First-principles data

Q: What does PBE give for wurtzite magnesium telluride (biaxially strained by +3% in the (10-10) plane, cell otherwise fixed)?
A: The lowest q = 0 optical phonon frequency ν_opt (minus sign if imaginary) is 43.22 cm-1, the average electronic part of the relative permittivity is 5.498 and the orientationally averaged refractive index in the long-wavelength limit is 2.345.

Q: What does PBEsol give for Al1 B1 In1 N3 (#156)?
A: The electron effective mass m* is 0.26 m_e.

Task: estimate the PBEsol result for BaMnO3 (barium manganite) (#186) ((10-10)-layered antiferromagnetic order).
Answer: theoretical electronic band gap 0.19 eV

Q: What does PET-OMat-S (machine-learned potential) give for ScNbCo2Sn2 (R3m)?
A: The lowest q = 0 optical phonon frequency ν_opt (minus sign if imaginary) is 106.2 cm-1.

Q: What does r2SCAN+rVV10 give for ZrPtAs2Br2 (Pm) (on the lattice of ZrPtP2Br2) (remark: doubtful)?
A: The D(E) averaged from about 0.2 eV below to about 0.2 eV above EF is 0.238 states/eV per atom.

Task: estimate the PBEsol result for Sc3AlO6 (Pm).
Answer: volume 11.5 Å³/atom

Task: estimate the PBE result for ordered CuAl0.5Ga0.5Se2 (#164).
Answer: formation energy per atom -0.36 eV/atom

Task: estimate the vdW-DF-cx result for TiCo (Pm-3m).
Answer: volume 12.8 Å³/atom

Task: estimate the PBEsol result for anatase-type zirconium dioxide (#141) (under uniaxial strain of -0.75% in the [001] direction).
Answer: average lateral strain 0.243 %

Q: What does r2SCAN give for C2 Si1 Ti1 (#8)?
A: The directional harmonic mean hole mass ⟨1/mh*⟩⁻¹ is 0.875 m_e.

Q: What does LDA give for α-cesium lead tribromide (+3% equibiaxial strain in (111))?
A: The theoretical direct gap Eg,dir is 1.424 eV.

Q: What does PBEsol give for ordered Ge0.25Si0.75O2 (#160)?
A: The theoretical direct gap Eg,dir is 4.522 eV.

Task: estimate the WC result for MgIn (Pm-3m).
Answer: volume 22.6 Å³/atom
Experiment gives MgIn (P4/mmm) a volume of 23.03 Å³/atom (diffraction).

Task: estimate the GFN1-xTB (tight binding) result for As1 In4 N3 (#215).
Answer: volume 19.4 Å³/atom

Q: What does HSE06@PBE give for Ge3SiO8 (P2) (+1.5% shear strain between [001] and [010])?
A: The theoretical direct gap Eg,dir is 3.866 eV.

Q: What does PBEsol give for LuBiAl2O6 (P4/mmm) (at 2.5 GPa)?
A: The theoretical electronic band gap is 2.75 eV.